Calculated properties

## Al3AsSb2 [I-4m2], -1.5% uniaxial strain along [001]
PET-OMat-S+D3(BJ) (machine-learned potential) results
average volume per atom: 26.8 Å³/atom

## AgAu4In [C2/m]
DFT (r2SCAN) results
enthalpy of formation: -0.12 eV per atom

## magnesium cyanamide [R-3m], -2% uniaxial strain along [11-20]
DFT (PBEsol) results
strain energy: 1.817 meV atom⁻¹
longitudinal stress in uniaxial tension (+) or compression (−): -2.601 GPa

## Pt3Zn2Sb [P-3m1]
hybrid DFT (HSE06) results
remark: doubtful: it relaxed to a cell whose proportions differ from the given one's by over 8%
calculated electronic band gap: 0.00 eV

## MnO2Pd [R-3m]
RPA@r2SCAN results
enthalpy of formation: -1.34 eV per atom

## Ca2CdO6Se [R3], on the lattice of Ca2CdTeO6
r2SCAN+D3(BJ)-ATM results
remark: without LO-TO splitting
top zone-centre optical mode: 644 cm^-1

## Sb2Se2Te [R3m], -3% uniaxial strain along [0001]
PET-OMat-S+D3(BJ) (machine-learned potential) results
average volume per atom: 27.7 Å³/atom
measured: unstrained Sb2Se2Te (R3m): volume = 28.79 Å³/atom (diffraction)

## Si3C [R3m], at 10 GPa
HSE03 results
remark: doubtful: the result may owe much to the strain of another method's geometry
density of states N(E) averaged over approximately E_F ± 0.2 eV: 0.188 states/eV per atom
mean Fermi speed: 8.923 10⁵ m/s